{"formula": "MgCd2S2Se", "sg": "I-4m2", "case": "+2.4% biaxial strain in the (001) plane", "xc": "DFT (PBEsol)", "softest optical mode frequency at q = 0 (negative if unstable) [cm-1]": 45.57, "Tr(κL)/3 at 300 K [W/m-K]": 6.911, "lattice thermal conductivity perpendicular to the c axis at 300 K [W/m-K]": 7.776, "average lattice thermal conductivity of the isotopically pure crystal at 300 K [W/m-K]": 7.075}
{"formula": "CaBiO3", "sg": "R3", "case": "at 5 GPa", "xc": "DFT (PBEsol)", "volume [Å^3/atom]": 14.0}
{"formula": "BaSrZn4In2Ga2", "sg": "Amm2", "xc": "r2SCAN meta-GGA", "ΔEf [eV/atom]": -0.37}
{"formula": "AgCuMgSnTe4", "sg": "I-4", "case": "+2% uniaxial strain along [001], other dimensions held", "xc": "r2SCAN+D3(BJ)-ATM", "calculated direct gap Eg,dir [eV]": 0.315}
{"formula": "Al5Sb3Se3", "sg": "Pmm2", "xc": "HLE16", "mh* (harmonic average over directions) [m_e]": 0.331}
{"formula": "Cu2HgGeSe2Te2", "sg": "Fmm2", "case": "+1.6% biaxial strain in the (010) plane", "xc": "DFT (PBEsol)", "remark": "without LO-TO splitting", "highest optical phonon frequency at Γ [cm-1]": 230}
{"formula": "CsRbSr2P2", "sg": "P4mm", "xc": "PET-MAD-S 1.6 (machine-learned potential)", "shear modulus (VRH average) [GPa]": 9.09, "polycrystalline Young's modulus (Hill) [GPa]": 23.74, "elastic modulus C11 [GPa]": 42.00, "elastic modulus C12 [GPa]": 5.30, "elastic modulus C13 [GPa]": 13.52, "elastic modulus C33 [GPa]": 34.67}
{"formula": "PbSn5Te6", "sg": "C2/m", "xc": "DFT (PBEsol)", "bulk modulus K [GPa]": 47}
{"formula": "Ti6GeSi2", "sg": "P-62m", "xc": "HSEsol", "calculated electronic band gap [eV]": 0.00}
{"formula": "CaPdZnGa", "sg": "R3m", "xc": "WC", "density of electronic states g(E) within roughly 0.2 eV on either side of the Fermi level [states/eV per atom]": 0.503, "average electron speed at the Fermi level [10⁵ m/s]": 6.076}
{"formula": "Ti2NiB2", "sg": "P4/mbm", "xc": "DFT (PBEsol)", "remark": "without LO-TO splitting", "highest optical phonon frequency at Γ [cm-1]": 703}
{"formula": "LaLu3S8", "sg": "P1", "xc": "rev-vdW-DF2", "conduction-band effective mass [m_e]": 0.43}
{"formula": "HfAs2O6F2", "sg": "P-3m1", "xc": "DD-RSH-CAM", "calculated electronic band gap [eV]": 8.77}
{"formula": "C40 chromium disilicide", "lab value": "highest zone-centre phonon 456 cm⁻¹ (the highest Raman-active mode, at 295 K, by Raman spectroscopy, on a single crystal)", "xc": "r2SCAN meta-GGA", "remark": "without LO-TO splitting", "highest optical phonon frequency at Γ [cm-1]": 491}
{"formula": "MgScTi", "sg": "P4/nmm", "xc": "r2SCAN-L", "volume [Å^3/atom]": 20.8}
{"formula": "KSrHgAs", "sg": "F-43m", "xc": "r2SCAN+D3(BJ)", "volume [Å^3/atom]": 28.9}
{"formula": "BeCd3Te3S", "sg": "Cm", "case": "on the lattice of BeZn3Te3S", "xc": "r2SCAN meta-GGA", "remark": "without LO-TO splitting", "highest optical phonon frequency at Γ [cm-1]": 653}
{"formula": "ZrPtSi2", "sg": "R-3m", "xc": "DFT (PBEsol)", "remark": "without LO-TO splitting", "highest optical phonon frequency at Γ [cm-1]": 345}
{"formula": "Cs2AuBr", "sg": "R3m", "case": "on the lattice of Cs2AuI", "xc": "HSE06 hybrid DFT", "calculated electronic band gap [eV]": 3.28}
{"formula": "molybdenum disilicide", "sg": "P4/mmm", "xc": "HSE06 hybrid DFT", "softest optical mode frequency at q = 0 (negative if unstable) [cm-1]": 184.1}
{"formula": "Sc2SiGeS6", "sg": "R3", "case": "on the lattice of Sc2SiGeSe6", "xc": "MACE-MPA-0+D3(BJ) (machine-learned potential)", "remark": "without LO-TO splitting", "highest optical phonon frequency at Γ [cm-1]": 468}
{"formula": "Nb6WAl", "sg": "Cmmm", "xc": "HSE06 hybrid DFT", "Debye temperature ΘD from the average sound velocity [K]": 341.0}
{"formula": "K3ClBr2", "sg": "P-3m1", "xc": "r2SCAN meta-GGA", "volume [Å^3/atom]": 34.3}
{"formula": "Rb2Li2Cd2Se3S", "sg": "C2", "xc": "r2SCAN meta-GGA", "ε∞ (isotropic average)": 4.469, "isotropically averaged refractive index n(λ → ∞)": 2.114}
{"formula": "RuAl5", "sg": "P-3m1", "xc": "PET-OMat-S (machine-learned potential)", "remark": "without LO-TO splitting", "highest optical phonon frequency at Γ [cm-1]": 348}
{"formula": "RhSn2", "sg": "Fm-3m", "case": "+1% biaxial strain in the (001) plane", "xc": "PBEsol+DMFT", "long-time d-shell moment in the paramagnet (maximum over sites) [μ_B]": 0.000, "maximum instantaneous local moment of a d shell [μ_B]": 1.111, "mass enhancement m*/m": 1.030}
{"formula": "Y2PdAl6", "sg": "P-3m1", "xc": "DFT (PBEsol)", "bulk modulus K [GPa]": 91}
{"formula": "Ca2Sn2AsP", "sg": "P4mm", "xc": "DFT (PBEsol)", "elastic modulus C33 [GPa]": 103.4, "elastic modulus C44 [GPa]": 21.65, "Drude plasma energy ħω_p averaged over directions [eV]": 4.365, "ħω_p,ab [eV]": 5.145, "Drude plasma frequency for light polarized along c [eV]": 2.055, "bulk resistivity × MFP, directional mean [10⁻¹⁶ Ω m²]": 24.82}
{"formula": "MgCd2CoO4", "sg": "R3m", "xc": "PET-OMat-S (machine-learned potential)", "remark": "not the ground state", "softest optical mode frequency at q = 0 (negative if unstable) [cm-1]": 36.08}
{"formula": "PbZn3Se2STe", "sg": "Cm", "xc": "TPSSh", "calculated electronic band gap [eV]": 1.74}
{"formula": "SrPbTeO6", "sg": "P312", "xc": "PET-OMat-S (machine-learned potential)", "volume [Å^3/atom]": 15.9}
{"formula": "YCo2Si2", "sg": "I4/mmm", "xc": "r2SCAN meta-GGA", "density of electronic states g(E) within roughly 0.2 eV on either side of the Fermi level [states/eV per atom]": 0.456}